First-principles data

Formula; Space group; Case; Theory; Result; measured
monoclinic Bi4O3(BO3)2; P2_1/c; -; r2SCAN; "density 8.12 g/cc; energy relative to competing phases -13 meV per atom; cohesive energy (E_coh) 4.90 eV per atom"; -
ZrNi4In; F-43m; (100) surface; r2SCAN; vacuum work function 3.79 eV; -
Sr2Ac2O5; Cmce; -; r2SCAN; "depth of the hole polaron level 1.58 eV; self-trapped hole (STH) binding energy 0.467 eV"; -
orthorhombic Sc6Cu2Al; Immm; -; r2SCAN+rVV10; average volume per atom 20.4 A^3/atom; -
beta-Li3AsO4(010) surface; -; -; band alignment in G0W0 (on r2SCAN's bands); "ionization energy (G0W0) 8.82 eV; electron affinity χ at the G_0W_0 level 0.64 eV"; -
Y4TiN4; R-3m; -; r2SCAN; bulk modulus B_0 125 GPa; -
BaPd2Sb2; I4/mmm; -; r2SCAN+rVV10; net magnetization 0.00 μB per atom; -
wurtz-stannite AgCd2GaS4; -; -; r2SCAN+rVV10; "G 18 GPa; elastic modulus (E) 48 GPa"; -
Ba2AuInO4; P4/mmm; -; r2SCAN+rVV10; "density 7.42 g/cc; energy relative to competing phases 5 meV per atom; cohesive energy (E_coh) 4.93 eV per atom"; -
monoclinic P4S4(10-4) surface; P2_1/c; -; r2SCAN+rVV10; surface energy σ 0.18 J/m²; -
monoclinic Y2GeO5(11-1) surface; C2/c; -; r2SCAN; surface energy σ 1.19 J/m²; -
tetragonal SrPd2Al9; I4_1/amd; -; r2SCAN; average volume per atom 17.4 A^3/atom; -
triclinic CaSb2F12; P-1; -; r2SCAN+D3; "computed difference between the minimum direct gap and the fundamental band gap of the freestanding monolayer 0.02 eV; monolayer ionization potential 11.32 eV; vacuum-level shift from one side of a freestanding layer to the other 0.00 eV; computed band gap increase from bulk to freestanding monolayer 0.27 eV; isolated-layer net areal moment density m/A 0 μB per nm²"; -
rhombohedral ordered Hg0.5Zn0.5Se; R3m; -; rev-vdW-DF2; "density 6.68 g/cc; energy relative to competing phases 38 meV per atom; electronic DOS g(E_F) 0.01 per eV per atom"; -
KBiO2; C2/c; -; r2SCAN; r2SCAN-calculated ε_inf 3.94; -
tetragonal In2BiS; I4_1/amd; -; r2SCAN+rVV10; "density 7.48 g/cc; energy relative to competing phases 79 meV per atom; cohesive energy (E_coh) 3.02 eV per atom; electronic DOS g(E_F) 0.27 per eV per atom"; -
SrAu2O4; I41/a; (121) surface; r2SCAN; vacuum work function 5.55 eV; -
tetragonal NiCuGa4; I4/mcm; -; r2SCAN; bulk modulus B_0 109 GPa; -
hexagonal Fe3Sn; -; -; r2SCAN; "largest atomic magnetic moment 2.78 Bohr magnetons; J_s 1.64 T; spin polarization ratio at the Fermi energy (absolute value) 32 %; energy of the lowest non-ferromagnetic order relative to the ferromagnetic state 49 meV per magnetic atom"; ordered moment = 2.27 μB (D0_19, for Fe, 77 K), saturation magnetisation = 1.48 T (300 K)
monoclinic Rh4GaSi3; Pm; -; r2SCAN; "current spin polarization P (majority minus minority) 0.00 %; minimum plasma energy ħω_p over all directions 2.10 eV; ħω_p (largest principal component) 3.46 eV; ρλ 24.6 10⁻¹⁶ Ω m²; ρλ along the best axis 16.8 10⁻¹⁶ Ω m²; (ρλ)_max (worst axis) 34.7 10⁻¹⁶ Ω m²"; -
Ti4BN2; Cmcm; neutral N vacancy, N-rich; r2SCAN; E_form 4.00 eV; -
monoclinic NiRhSb6(110) surface; C2/m; NSP calculation; r2SCAN+rVV10; surface energy σ 0.92 J/m²; -
wurtzite InP; P63mc; -; r2SCAN+rVV10; electron band mass 0.09 mₑ; InP (P63mc): electron mass = 0.078 m_e (nanostructure, along c, magneto-photoluminescence up to 29 T)
cubic Sc3ZnO; Pm-3m; -; r2SCAN+rVV10; bulk modulus B_0 111 GPa; -
orthorhombic Sr2Sn(010) surface; Pnma; -; HSE06, as a correction to r2SCAN+rVV10; "E_vac − E_VBM (HSE06) 3.05 eV; EA (HSE06) 2.52 eV"; -
monoclinic RbAsCl4; P2_1/c; -; r2SCAN+rVV10; "elongation of the equilibrium crystal shape 1.231; Wulff shape flatness 1.12; Wulff area fraction of the main facet family 25 %; ⟨γ⟩_Wulff 0.16 J/m²; formation energy of a 5-nanometer particle -1.318 eV per atom; degree of sphericity of the equilibrium crystal habit 0.93"; -
Y3Cu2Al7; R-3m; (10-11) surface; r2SCAN; surface energy σ 1.42 J/m²; -
orthorhombic Mg3MoN4(230) surface; Pmn2_1; -; r2SCAN; surface energy σ 1.33 J/m²; -
ZrTaC2; R-3m; -; LDA; bulk modulus B_0 302 GPa; -
triclinic FeSi4P4; P1; -; DD-r2SCANH; DD-r2SCANH minimum direct gap minus fundamental gap 0.16 eV; -
SrHf4N6; Cmcm; -; r2SCANh; average volume per atom 13.0 A^3/atom; -
Rb2TeCl4; I4/mmm; -; evGW0 from r2SCAN; smallest direct gap from eigenvalue self-consistent GW0 5.01 eV; -